First-principles data

Crystal, Symmetry, Case, Functional, Calculated bandgap [eV], expt.
BeAgAuGeS4, I-4, -, CAM-B3LYP+SOC, 4.2, -
cubic NiIn2, Fm-3m, "(001) biaxial strain, ε_∥ = +2%, ε_⊥ = 0", LDA (VWN), 0.0, -
hexagonal SrMgAl4, P6/mmm, -1% strain applied along the [11-20] axis, PBEsol, 0.0, -
2H delafossite AgAlO2, -, biaxially strained by +1% in the (0001) plane, HSE06, 2.9, unstrained AgAlO2 (Pna21): band gap 2.83 eV